PET-OMAD-S (machine-learned potential) gives C1 Cd1 N2 [#122] an atomic volume of 16.6 Å³ per atom. Experimentally, C1 Cd1 N2 (R-3m) has a volume of 13.10 Å³/atom (diffraction).